LiCa2InGe2 (Pnma): theory against experiment

Volume: calculated: r²SCAN 22.44 Å³/atom | lab: 22.66 Å³/atom (223 K, diffraction)